Simulation summary

Pd8GaAs2 (space group Immm, #71) | DFT-r2SCAN | C11 213 GPa | C12 122 GPa | C13 161 GPa | C22 224 GPa | C23 114 GPa | C33 180 GPa
ZnBeS2 (space group I-42d, #122) | GW (G0W0@r2SCAN) | calculated min. direct gap 4.72 eV | renormalisation factor Z at the valence-band maximum 0.79 | QP renormalization factor Z_CBM 0.83 | calculated Eg^SOC 4.71 eV | calculated min. direct gap (incl. SOC) 4.71 eV
Gd2Ti2O7 (space group C2/m, #12) | DFT-r2SCAN | bulk modulus 119 GPa [expt.: Gd2Ti2O7 (Fd-3m): bulk modulus 176 GPa (high-pressure X-ray diffraction)]
Ir2GaAl (space group P4/mmm, #123) | DFT-r2SCAN | avg. Im ε_inter for λ from 800 to 2500 nm 24
Fr2AgGaF6 (space group Fm-3m, #225) | DFT-r2SCAN | average Bader volume of Fr 33.9 Å^3 | average Bader volume of Ag 19.6 Å^3 | average Bader volume of Ga 6.6 Å^3 | average Bader volume of F 13.7 Å^3
Nb2IrB2 (space group P4/mbm, #127) | DFT-r2SCAN | average volume per atom 12.0 A^3/atom
Hf3IrCu2 (space group P-3m1, #164) | DFT-r2SCAN | density of states at the Fermi energy 0.72 per eV per atom
AgF (space group P63/mmc, #194) | DFT-r2SCAN | electron band mass 0.42 m_0